NaBa2PbH (P4/mmm)
functional: r²SCAN
density: 5.38 g cm⁻³
E_hull (compound itself excluded from the hull): 27 meV/atom
energy of cohesion: 2.62 eV/atom
density of states at the Fermi energy: 0.28 per eV per atom

orthorhombic YGe3 (Cmcm)
functional: r2SCAN+rVV10
density: 6.12 g cm⁻³
E_hull (compound itself excluded from the hull): 222 meV/atom
energy of cohesion: 4.45 eV/atom
density of states at the Fermi energy: 0.39 per eV per atom

triclinic Rb4ZnO3 (P-1)
functional: r2SCAN+rVV10
density: 4.33 g cm⁻³
E_hull (compound itself excluded from the hull): -19 meV/atom
energy of cohesion: 3.07 eV/atom

cubic Sc2PdAu (Fm-3m)
functional: r2SCAN, for the best-conducting or the mean polarisation
remark: above a zero of ε1 at 2.34 eV that is too damped to count
energy of the lowest-lying plasmon mode for the most conducting or the mean polarization: 12.09 eV

Hf3AlC2 MAX phase
functional: r²SCAN
net magnetic moment μ: 0.00 μB per atom

rhombohedral digallium triselenide (R3m)
functional: HSE06
calculated bandgap: 1.65 eV
experimental value: Ga2Se3 (β, Cc): band gap 1.96 eV (300 K, indirect, electroabsorption)

orthorhombic RbLa2CuTeSe3 (Cmcm)
functional: HSE06
calculated minimum vertical gap between the valence and conduction bands: 2.04 eV

rock-salt CaO (Fm-3m), carriers: holes
functional: full matrix elements in PBEsol, on HSE06's bands
hole mobility calculated with full matrix elements: 17 cm²/(V s)

Pb4ZnO5 (I-4)
functional: r²SCAN
density: 8.63 g cm⁻³
E_hull (compound itself excluded from the hull): 230 meV/atom
energy of cohesion: 3.79 eV/atom

LiLa2N4(N3) (P-1)
functional: GGA-PBE
atomic volume: 15.5 Å3/atom

hexagonal NbSbS2 (P6_3/mmc)
functional: r2SCAN+rVV10
net magnetic moment μ: 0.00 μB per atom

triclinic AgHg(CO3)F (P1)
functional: r²SCAN
ΔEf: -1.03 eV/atom

monoclinic ordered Sb2Te1.5Se1.5 (Cm)
functional: rev-vdW-DF2
calculated bandgap: 0.13 eV
experimental value: Sb2Te1.5Se1.5 (alloy): optical gap 0.09 eV (optical properties)

TbHg3 (P63/mmc)
functional: a learned potential, quasi-harmonic to first order, on a structure that the potential relaxed and DFT didn't
orientationally averaged coefficient of linear thermal expansion α at 300 K from a machine-learned interatomic potential: 19.8 ppm/K
MLIP-predicted mode-averaged Gruneisen parameter at T = 300 K: 2.49
thermal pressure coefficient at 300 K from a machine-learning potential: 4.52 MPa/K
linear thermal expansion coefficient along the a axis at 300 K from a machine-learning potential: 17.7 ppm/K
coefficient of thermal expansion in the b direction at 300 K calculated with a machine learning interatomic potential: 17.7 ppm/K
axial thermal expansivity (1/c)(dc/dT) at 300 K from an ML potential: 23.9 ppm/K

hexagonal K2Ba2Pt (P6_3/mmc), wavelength: 633, thickness: 10
functional: r²SCAN
minimum plasma energy over polarizations: 2.21 eV
transparency bandwidth above the lowest plasmon energy: 0.00 eV
optical reflectance for 633 nm light: 52 %
LSPR quality factor −ε′/ε″ (λ = 633 nm): 1.12
CIELAB lightness: 57
a* (redness/greenness): 32

tetragonal Sc2Ir3AuZn2 (P4/mmm)
functional: GGA-PBEsol
room-temperature resistivity: 8.4 μΩ-cm

Y8C3I9 (C2/m)
functional: r2SCAN+rVV10
atomic volume: 28.7 Å3/atom

BiSbTeSe2 (R3m)
functional: r2SCAN+rVV10
net magnetic moment μ: 0.00 μB per atom

Cd7Te6Br2 (P-4m2)
functional: r2SCAN+rVV10
me*: 0.12 mₑ

tetragonal LiLaF4 (I4_1/a)
functional: HSE06
calculated bandgap: 9.93 eV

tetragonal Tl5Te3 (I4/mcm)
functional: r2SCAN+rVV10
ΔEf: -0.34 eV/atom
experimental value: formation enthalpy -220 kJ/mol, or -0.28 eV/atom (experimental value quoted from earlier work)

In2TeSe2 (Cc)
functional: r2SCAN+rVV10
calculated bandgap: 1.06 eV

Cs3GaWO6 (P1), no spin
functional: r²SCAN
ΔEf: -2.19 eV/atom

cubic Li2RhBi (F-43m)
functional: a learned potential, quasi-harmonic to first order, on a structure that the potential relaxed and DFT didn't
axial thermal expansivity (1/c)(dc/dT) at 300 K from an ML potential: 16.0 ppm/K

rhombohedral TlSnTeBr (R3m)
functional: HSE06 with spin-orbit coupling
VBM Rashba splitting coefficient calculated with HSE06: 1.91 eV Å
overall single-axis fraction of the CBM spin texture (HSE06): 93 %
direct–fundamental bandgap difference ΔEg in HSE06 with SOC: 0.08 eV
overall proportion of VBM spin polarization along one axis from HSE06: 50 %
ΔE_valley (VBM, HSE06): 0.000 meV

pyrochlore Tl2Mn2O7
functional: HSE06
atomic volume: 10.9 Å3/atom

monoclinic Hf(SCN)2S (C2/m)
functional: r2SCAN+rVV10
remark: without LO-TO splitting
highest Γ-point phonon frequency: 2111 cm⁻¹

orthorhombic NaAuTe (Cmcm)
functional: r2SCAN+rVV10
net magnetic moment μ: 0.00 μB per atom

tetragonal RbCuSe (P4/nmm)
functional: r²SCAN
ΔEf: -0.69 eV/atom

AgMoO2(PO4) (C2)
functional: r²SCAN
ΔEf: -1.86 eV/atom

CdCN2 (R-3m)
functional: HSE06
εs: 12.5

monoclinic Li7Mn2O6F3 (C2/m)
functional: r2SCAN+U
ΔEf: -2.52 eV/atom